## tetragonal Co-Au compound CoAu (P4/mmm, #123)
DFT-PBE results
incompressibility: 159 GPa

## rhombohedral ordered SnS1.25Se0.75 (R3m, #160)
DFT-PBE results
incompressibility: 35 GPa

## BaSrTiSnO6 (Pmm2)
rigid-ion Morse (force field) results
remark: doubtful
incompressibility: 160 GPa

## Mg2TiSn3O10 (Cm)
rigid-ion Morse (force field) results
incompressibility: 153 GPa

## tetragonal In4AsP2Sb (P-42m, #111)
DFT (LDA) results
incompressibility: 60 GPa

## hexagonal MoSiC2 (P6_3mc, #186)
PET-MAD-S 1.6 (machine-learned potential) results
incompressibility: 213 GPa

## rhombohedral indium gallium sulfide (InGaS3) (R3c, #161)
PET-OMAD-S (machine-learned potential) results
incompressibility: 79 GPa

## Sc3Ga2N5 (C2/m)
SevenNet-0 (machine-learned potential) results
incompressibility: 208 GPa

## In2AlPAs2 (Pm)
PET-MAD-S 1.6 (machine-learned potential) results
incompressibility: 63 GPa

## orthorhombic Cu12Sn2SiGe (Fmm2, #42)
PET-MAD-S 1.6 (machine-learned potential) results
incompressibility: 120 GPa

## monoclinic ordered PtGe0.5Si0.5 (P2_1/c, #14)
PET-OMAD-S (machine-learned potential) results
incompressibility: 173 GPa

## WAlN2 (P3m1)
DFT-PBEsol results
incompressibility: 255 GPa

## zircon-type YAsO4 (I41/amd)
DFT-PBE results
incompressibility: 123 GPa
experimental value: bulk modulus = 142 GPa (zircon, powder, 300 K, high-pressure XRD)

## orthorhombic niobium molybdenum germanide (NbMoGe4) (Pmc2_1, #26)
PET-MAD-S 1.6 (machine-learned potential) results
incompressibility: 150 GPa

## cubic ordered BaSe0.25S0.75 (Pm-3m, #221)
PET-OMat-S (machine-learned potential) results
incompressibility: 40 GPa

## tetragonal MgCdGe2P4 (I-4, #82)
DFT-PBEsol results
incompressibility: 71 GPa

## tetragonal Ba4HfSnPb2O12 (I4/mmm, #139)
MACE-MPA-0+D3(BJ) (machine-learned potential) results
incompressibility: 127 GPa

## PtPdGeSi (Pmn21)
SevenNet-l3i5 (machine-learned potential) results
incompressibility: 135 GPa

## monoclinic ZrTiSiGe (Pm, #6)
PET-OMAD-S (machine-learned potential) results
incompressibility: 132 GPa

## TiTa3C3 (R3m)
PET-MAD-S 1.6 (machine-learned potential) results
incompressibility: 238 GPa

## monoclinic ordered NiSi0.75Ge0.25 (Pm, #6)
PET-OMat-S (machine-learned potential) results
incompressibility: 156 GPa

## MnFe2Ni (Pmmm)
PET-OMat-S (machine-learned potential) results
incompressibility: 128 GPa

## tetragonal Na4Ag4SeSTe2 (I4mm, #107)
DFT-PBEsol results
incompressibility: 38 GPa

## monoclinic In4Te2SeS (Pm, #6)
PET-MAD-S 1.6+D3(BJ) (machine-learned potential) results
incompressibility: 28 GPa